Calculations on ScIn2GaO6 [R3] with DFT (PBE) yield a volume per atom of 12.1 Å³ per atom.

Calculations on CsSbO3 [No. 221] with r2SCAN meta-GGA yield a volume per atom of 14.1 Å³ per atom.

With rigid-ion Morse (force field), we obtain for GeSn3O8 [P2/m] a volume per atom of 11.3 Å³ per atom.

Calculations on Bi4Se4IBr3 [Pm] with PET-OMAD-S (machine-learned potential) yield a volume per atom of 30.7 Å³ per atom.

With DFT-LDA, we obtain for B2PN [No. 123] a volume per atom of 7.9 Å³ per atom.

Calculations on NbYO4 [No. 14] with MACE-MPA-0 (machine-learned potential) yield a volume per atom of 13.6 Å³ per atom. When NbYO4 (C2/c) is measured, the volume is 12.22 Å³/atom (diffraction).

Calculations on PdTa2Se5 [Cmcm] with PBE+D3(BJ) yield a volume per atom of 22.1 Å³ per atom.

Calculations on Pb4S3Se [No. 166] with PET-OMat-S (machine-learned potential) yield a volume per atom of 27.8 Å³ per atom.

Calculations on TiNbSr2O6 [No. 123] with MACE-MPA-0 (machine-learned potential) yield a volume per atom of 13.0 Å³ per atom.

Calculations on CoIrGeSi [No. 4] with PET-MAD-S 1.6 (machine-learned potential) yield a volume per atom of 12.9 Å³ per atom.

With SevenNet-l3i5+D3(BJ) (machine-learned potential), we obtain for AlCuNCl [No. 156] a volume per atom of 13.7 Å³ per atom.

Calculations on Sn2Au7Rb4 [No. 166] with r2SCAN meta-GGA yield a volume per atom of 30.5 Å³ per atom. When it is measured, the volume is 29.88 Å³/atom (diffraction).

With optB88-vdW, we obtain for AlAg3 [Pm-3m] a volume per atom of 17.4 Å³ per atom.

With PET-OMat-S (machine-learned potential), we obtain for Al3In3AuCuCo2 [No. 6] a volume per atom of 17.4 Å³ per atom.

With PET-MAD-S 1.6 (machine-learned potential), we obtain for Mo2P2O [R-3m] a volume per atom of 18.1 Å³ per atom.

Calculations on In4P2AsSb [No. 1] with GFN1-xTB (tight binding) yield a volume per atom of 28.6 Å³ per atom.